Computed values

Calculations on tetragonal rubidium sodium indium telluride (RbNaIn2Te4) [I422, No. 97] with a fit to the RPA's screening (on r2SCAN's bands) yield an inverse screening length of 1.13 Å⁻¹. With HSE, we obtain for cubic LuPb2SbO6 [Fm-3m, No. 225] a calculated minimum direct energy gap of 3.71 eV. Calculations on BeGeS3 [P21] with r²SCAN yield a formation energy per atom of -0.68 eV/atom. With GGA-PBE, we obtain for monoclinic lutetium tantalum tungsten silicide (Lu2TaW2Si4) [P21/c, No. 14] a shear modulus of 107 GPa and a Young's modulus of 264 GPa. Calculations on FeCrO3F3 [C2/m] with GGA-PBE yield a volumetric mass density of 2.26 g/cm^3, an energy above the lowest-energy combination of other phases of 1 meV atom⁻¹ and an E_coh of 4.66 eV/atom. With r2SCAN+rVV10, we obtain for K5Cu2Cl8 [Immm] a formation energy per atom of -1.71 eV/atom. With a fit to the RPA's screening (on r2SCAN's bands), we obtain for cubic Ca3SbCl9 [Pm-3m, No. 221] an inverse screening length of 1.26 Å⁻¹. With r2SCAN+rVV10, we obtain for tetragonal sodium thallium vanadium oxide (Na2TlVO4) [I-42m, No. 121] a formation energy per atom of -2.13 eV/atom. With r2SCAN+rVV10, we obtain for tetragonal iron silicide (Fe2Si3) [P4/mmm, No. 123] a volumetric mass density of 5.74 g/cm^3, an E_coh of 5.13 eV/atom and a density of states at the Fermi energy of 0.309 per eV per atom. Calculations on monoclinic LiKSi2O5 [P21, No. 4] with r2SCAN+rVV10 yield a volumetric mass density of 2.63 g/cm^3, an energy above the lowest-energy combination of other phases of -9 meV atom⁻¹ and an E_coh of 5.77 eV/atom. Calculations on tetragonal zirconium germanide (Zr2Ge) [I4/mcm, No. 140] with r²SCAN yield a volume of 20.0 A^3/atom. As measured, Cs3BP2 (C2/c) has a volume of 36.78 Å³/atom (diffraction). With r2SCAN+rVV10, we obtain for orthorhombic Cs3BP2 [Immm, No. 71] a volume of 36.6 A^3/atom.